Calculated properties

Q: What does mBJ give for zinc orthosilicate-II?
A: The calculated bandgap energy is 4.86 eV.
Experiment gives Zn2SiO4 (willemite, R-3) a band gap of 5.4 eV.

Task: estimate the B3LYP result for orthorhombic SnSiO₄ (C222₁, orthorhombic) (+2% biaxial strain in the (001) plane).
Answer: calculated bandgap energy 5.08 eV

Q: What does LDA give for tetragonal bismuth(III) oxyiodide?
A: The calculated bandgap energy is 1.52 eV.
Experimentally, it has a band gap of 1.71 eV (powder, optical absorption edge).

Task: estimate the rVV10 result for hexagonal W₃MoSe₈ (P-6m2, hexagonal).
Answer: calculated bandgap energy 0.85 eV

Task: estimate the PBEsol result for orthorhombic InGaAsP (Pmm2, orthorhombic) (remark: doubtful: the gap is so narrow that the bands may be crossed or inverted).
Answer: calculated bandgap energy 0.04 eV

Q: What does PBE+D3 give for Ga6P5As (P3m1) (+2% biaxial strain in the (0001) plane)?
A: The calculated bandgap energy is 0.72 eV.

Q: What does WC give for monoclinic Ge₂Sc₂S₂Te₃ (Cm, monoclinic) (at 1.5 GPa)?
A: The calculated bandgap energy is 0.42 eV.

Q: What does PBE give for Cu2HgSnS4 (I-42m)?
A: The calculated bandgap energy is 0.00 eV.
Experiment gives Cu2HgSnS4 (I-42m) a band gap of 0.83 eV (powder, UV/Vis/NIR diffuse reflectance).

Task: estimate the r2SCAN+rVV10 result for W2MoCrN4 (P-3m1) (remark: doubtful).
Answer: calculated bandgap energy 0.00 eV

Task: estimate the HSE06@PBE result for tetragonal Ca₃F₂Br₄ (I4/mmm, tetragonal).
Answer: calculated bandgap energy 5.31 eV

Task: estimate the HSE06@PBE result for wurtzite zinc telluride (-2% uniaxial strain along [0001]).
Answer: calculated bandgap energy 2.16 eV
Experiment gives ZnTe (P63mc) a band gap of 2.3 eV (nanostructure, micro-photoluminescence of single nanowires at room temperature).

Task: estimate the r2SCAN+D3(BJ) result for 4H-stannic selenide (P6₃mc, hexagonal).
Answer: calculated bandgap energy 0.76 eV
When SnSe2 (P-3m1) is measured, the band gap is 1.2 eV (300 K, optical absorption).